Calculated properties

compound & space group & case & theory & remark & computed band gap E$_g$ [eV] & experiment \\
\hline
Na$_2$KP & Pmmn & (001) biaxial strain, ε = -0.75% & RS-DDH & - & 1.08 & - \\
BiCd$_2$Ba$_4$As$_3$ & Cm & - & HSE06 & - & 0.58 & - \\
rock-salt RbCl & Fm-3m & - & HSE06 & - & 6.27 & band gap = 8.2 eV (NaCl type) \\
MoTi$_3$ & Immm & fixed V$_3$Mo cell & HSE06 & - & 0.00 & - \\
TlAgCs$_2$Cl$_4$F$_2$ & I4/mmm & - & AM05 & doubtful: the gap is so narrow that the bands may be crossed or inverted & 0.10 & - \\
ScGe2 & Cmcm & - & PBEsol+SOC & - & 0.00 & band gap = 0 eV (a metal, no gap) \\
CdI2-type SnSe$_2$ & - & - & HSE12s & - & 1.30 & band gap = 1.2 eV (300 K, optical absorption) \\
Al$_2$RuTi$_3$ & P4/mmm & - & vdW-DF-cx & - & 0.00 & - \\
Ag$_2$CaGe$_2$ & I4/mmm & uniaxial [110] strain of -2% & r²SCAN & - & 0.00 & - \\
rock-salt SrO & Fm-3m & - & HSE06 & - & 4.77 & band gap = 5.8 eV \\
GaSe & P6$_3$/mmc & starting model isostructural with NiAs & HSE06+D3(BJ) & - & 0.00 & GaSe (hexagonal): band gap = 2.1 eV (300 K, direct) \\
FeCaC & P4/nmm & - & HSE06 & - & 0.00 & - \\
InAlBa$_2$O$_5$ & Fmm2 & - & DD-RSH-CAM & - & 4.68 & - \\
ordered Zn$_{0.75}$Hg$_{0.25}$Se & Amm2 & - & PBEsol & - & 0.49 & - \\
chalcopyrite AgGaS2 & I-42d & - & SCAN & - & 1.45 & band gap = 2.55 eV (chalcopyrite) \\
Al$_2$PbS$_4$ & I422 & - & HSE06 & - & 3.02 & - \\
ordered Mg$_{0.75}$Zn$_{0.25}$O & P4/mmm & - & HSE06 & - & 4.50 & - \\
Ge$_2$Pb$_5$C & Pmm2 & - & LDA & - & 0.00 & - \\
Al$_3$InAs$_2$Sb$_2$ & R3m & - & HSE12s & - & 1.13 & - \\
Ga$_3$CuAgLa & P-6m2 & - & HSE06 & - & 0.00 & - \\
AsNO & Cc & - & PBEsol & - & 2.48 & - \\
SnCdAu$_2$S$_3$Te & Cm & - & BEEF-vdW & - & 0.00 & - \\
Zr2PbGeS6Se2 & Cm & at 6 GPa & PBEsol0 & - & 1.43 & - \\
ZnNb2B6 & P6/mmm & - & BEEF-vdW & - & 0.00 & - \\
TiPdGe & F-43m & - & PBEsol & - & 0.70 & - \\
In$_2$TaTi$_3$ & P4/mmm & - & HSE06 & - & 0.00 & - \\
ordered Mg$_{0.25}$Cd$_{0.75}$S & P-43m & - & HLE17 & - & 2.68 & - \\
GaAg$_3$Ba & I4mm & - & r²SCAN & - & 0.00 & - \\
Pt$_2$Mo$_5$Ta & P-4m2 & - & HSE06 & - & 0.00 & - \\
ZnYPO & R-3m & - & DD-RSH-CAM & - & 2.29 & - \\
Co$_2$TiZrSi$_2$ & Imma & - & HSE06 & - & 0.00 & - \\
BiMgBaF & P4/nmm & (001) biaxial strain, ε = -2% & MN15-L & - & 0.93 & unstrained BiMgBaF (LaOAgS-type (1111) tetragonal, P4/nmm): band gap = 0.9 eV (powder, diffuse reflectance) \\